First-principles data

Cd2Zn3O5 (space group Imm2), lanthanum dopant on a cadmium site, 1 out of 6 | PBEsol+D3 | calculated largest Eg near the Fermi energy 0.350 eV | calculated energy gap between occupied and unoccupied states 0.000 eV [expt.: Cd0.4Zn0.6O (alloy, wurtzite, P63mc): optical gap 2.95 eV (direct, electrodeposited polycrystalline film, optical transmission)]
RbKAgP (space group P2_1/m), neutral potassium vacancy, 32-atom supercell | PBEsol (remark: doubtful: the moment doesn't fit the electron count, so bands are partly filled on this k-mesh) | calculated largest Eg near the Fermi energy 1.156 eV | calculated energy gap between occupied and unoccupied states 0.000 eV
CsScS2 (space group R-3m), neutral native scandium interstitial, 28-atom supercell | HSE06 (remark: doubtful: the moment doesn't fit the electron count, so bands are partly filled on this k-mesh) | calculated largest Eg near the Fermi energy 2.289 eV | calculated energy gap between occupied and unoccupied states 0.000 eV | net μ_spin per cell 2.25 μ_B | largest atomic spin magnetic moment 0.584 μ_B
CaIrO3-type magnesium metagermanate, iron dopant on a germanium site, 8.33% Fe doping | LC-ωPBE (remark: doubtful: the run may have ended in a false, metastable or unconverged electronic or spin state) | calculated largest Eg near the Fermi energy 9.094 eV | calculated energy gap between occupied and unoccupied states 9.094 eV | net μ_spin per cell 2 μ_B | largest atomic spin magnetic moment 1.806 μ_B [expt.: undoped MgGeO3 (Pbca): optical gap 5.68 eV (polycrystal, 295 K, diffuse reflectance)]
Ga7AlP3As5 (space group Cm), nitrogen dopant on a phosphorus site (site 3 of 3), 1 out of 6 | HISS+SOC | calculated largest Eg near the Fermi energy 1.330 eV | calculated energy gap between occupied and unoccupied states 1.330 eV
tavorite LiCoSO4F, bismuth dopant on a cobalt site (site 1 of 2), 1 out of 4 | HSE12 | calculated largest Eg near the Fermi energy 3.182 eV | calculated energy gap between occupied and unoccupied states 0.130 eV | net μ_spin per cell 8 μ_B | largest atomic spin magnetic moment 2.728 μ_B
Al7P3As4 (space group Cm), Sb substituting for P (site 3 of 3), 16.7% Sb | HLE17 | calculated largest Eg near the Fermi energy 2.355 eV | calculated energy gap between occupied and unoccupied states 2.355 eV
disilicon dinitride oxide (Si2N2O) (space group Cmc2_1), molybdenum dopant on a silicon site, 1 out of 24 | vdW-DF2 (remark: doubtful) | calculated largest Eg near the Fermi energy 1.812 eV